{"formula": "tantalum niobium cobalt germanide Ta3NbCo4Ge4", "sg": "P-43m, #215", "case": "[110] axis strained uniaxially by +0.5%", "xc": "HSE12", "computed lowest direct band-gap energy E_dir [eV]": 2.155, "strain energy per atom [meV/atom]": 0.360, "uniaxial stress (+ tensile, − compressive) [GPa]": 1.550}
{"formula": "cadmium zinc selenide CdZn2Se3", "sg": "P3m1, #156", "case": "at 3 GPa", "xc": "HISS", "computed lowest direct band-gap energy E_dir [eV]": 2.407}
{"formula": "SnZn3Se2Te2", "sg": "R3m, #160", "xc": "r²SCAN", "computed lowest direct band-gap energy E_dir [eV]": 0.854}
{"formula": "Li4RaSb2", "sg": "R-3m", "xc": "HSE", "computed lowest direct band-gap energy E_dir [eV]": 1.518}
{"formula": "silver copper indium selenide AgCuIn2Se4", "sg": "I-4, #82", "xc": "HISS", "computed lowest direct band-gap energy E_dir [eV]": 1.348, "measured": "AgCuIn2Se4 (alloy, I-42d): band gap = 1.09 eV (film, 300 K, optical transmission)"}
{"formula": "NaBC", "sg": "P63/mmc, #194", "xc": "M11", "computed lowest direct band-gap energy E_dir [eV]": 5.710}
{"formula": "ordered Hf0.75Ti0.25Se2", "sg": "C2/m, #12", "xc": "HSE", "computed lowest direct band-gap energy E_dir [eV]": 0.348}
{"formula": "PSF3", "sg": "Pmn21, #31", "xc": "DFT-LDA", "computed lowest direct band-gap energy E_dir [eV]": 4.280}
{"formula": "zinc-blende SiGe", "sg": "F-43m", "case": "+3.6% uniaxial strain along [001]", "xc": "HSE", "computed lowest direct band-gap energy E_dir [eV]": 2.146, "strain energy per atom [meV/atom]": 10.64, "uniaxial stress (+ tensile, − compressive) [GPa]": 4.521}
{"formula": "intermetallic ZrAuIn", "sg": "F-43m, #216", "case": "(111) plane strained biaxially by -2.25%, remaining dimensions unchanged", "xc": "GGA-PBEsol", "computed lowest direct band-gap energy E_dir [eV]": 0.440}
{"formula": "yttrium scandium indium nitride Y2ScInN4", "sg": "Cmmm, #65", "case": "+1.2% (001) biaxial strain", "xc": "r²SCAN", "computed lowest direct band-gap energy E_dir [eV]": 1.192}
{"formula": "Ca2NI", "sg": "P63/mmc, #194", "case": "at 1.5 GPa", "xc": "HISS", "computed lowest direct band-gap energy E_dir [eV]": 4.052}
{"formula": "barium lanthanum selenide BaLa2Se4", "sg": "Fd-3m, #227", "xc": "r²SCAN+D3(BJ)", "computed lowest direct band-gap energy E_dir [eV]": 2.829}
{"formula": "CsAgLi2Sn2S4", "sg": "Cm, #8", "case": "keeping the CsKLi2Sn2S4 lattice", "xc": "PBE0", "computed lowest direct band-gap energy E_dir [eV]": 2.753}
{"formula": "LaYCN2O2", "sg": "P3m1, #156", "case": "at 20 GPa", "xc": "vdW-DF-cx", "computed lowest direct band-gap energy E_dir [eV]": 4.240}
{"formula": "ordered AlSb0.25P0.75", "sg": "P21, #4", "xc": "HISS", "computed lowest direct band-gap energy E_dir [eV]": 1.501}
{"formula": "K6Au4BrCl", "sg": "I4/mmm, #139", "xc": "GW (G0W0@r²SCAN)", "computed lowest direct band-gap energy E_dir [eV]": 1.749}
{"formula": "InSbV2O8", "sg": "P2", "xc": "B3PW91", "computed lowest direct band-gap energy E_dir [eV]": 3.988}
{"formula": "lithium indium oxide Li5InO4", "sg": "P2/m, #10", "xc": "GW (G0W0@r²SCAN)", "computed lowest direct band-gap energy E_dir [eV]": 5.863}
{"formula": "Hf2SnSiO8", "sg": "Cmm2", "case": "on the lattice of Hf2SnTiO8", "xc": "HSE", "computed lowest direct band-gap energy E_dir [eV]": 4.203}
{"formula": "cesium lithium zinc telluride CsLiZnTe2", "sg": "P3m1, #156", "xc": "CAM-B3LYP", "computed lowest direct band-gap energy E_dir [eV]": 4.063}
{"formula": "niobium iridium silicide NbIrSi", "sg": "F-43m, #216", "case": "keeping the NbIrGe lattice", "xc": "HSE", "computed lowest direct band-gap energy E_dir [eV]": 1.779}
{"formula": "cesium scandium aluminum telluride Cs2ScAlTe4", "sg": "C2, #5", "xc": "HSE", "computed lowest direct band-gap energy E_dir [eV]": 2.885}
{"formula": "wurtzite ZnSe", "case": "(11-20) plane strained biaxially by +2%, remaining dimensions unchanged", "xc": "DD-RSH-CAM", "computed lowest direct band-gap energy E_dir [eV]": 2.603, "measured": "unstrained ZnSe (P63mc): band gap = 2.79 eV (single crystal, 295 K, photoconductivity maximum)"}
{"formula": "CeSnO4", "sg": "P4/mmm", "case": "-4.5% biaxial strain in the (001) plane, other dimensions held", "xc": "GGA-PBEsol", "computed lowest direct band-gap energy E_dir [eV]": 1.432}
{"formula": "CdMg2S2Se", "sg": "R3m, #160", "case": "at 2 GPa", "xc": "evGW0@r²SCAN", "computed lowest direct band-gap energy E_dir [eV]": 3.221}
{"formula": "potassium lithium oxide KLiO", "sg": "Cmce, #64", "case": "applied [100]–[010] shear of +2.25%", "xc": "GW (G0W0@PBEsol)", "computed lowest direct band-gap energy E_dir [eV]": 4.606}
{"formula": "sodium copper selenide NaCuSe", "sg": "Cmcm, #63", "case": "at 6 GPa", "xc": "r²SCAN", "computed lowest direct band-gap energy E_dir [eV]": 2.159}
{"formula": "calcium fluoride CaF2", "sg": "Fm-3m, #225", "xc": "HSEsol", "computed lowest direct band-gap energy E_dir [eV]": 9.574, "measured": "smallest direct gap = 12.1 eV (far-UV reflectance)"}
{"formula": "InGaBP3", "sg": "P63mc, #186", "case": "(0001) plane strained biaxially by -3%, remaining dimensions unchanged", "xc": "r²SCAN", "remark": "doubtful: the gap is so narrow that the bands may be crossed or inverted", "computed lowest direct band-gap energy E_dir [eV]": 0.273}
{"formula": "CuAg2C3N3S3", "sg": "Cm, #8", "xc": "HSE", "computed lowest direct band-gap energy E_dir [eV]": 3.577}
{"formula": "sodium telluride NaTe", "sg": "Pbam, #55", "xc": "GGA-PBEsol", "remark": "doubtful: the gap is so narrow that the bands may be crossed or inverted", "computed lowest direct band-gap energy E_dir [eV]": 0.166}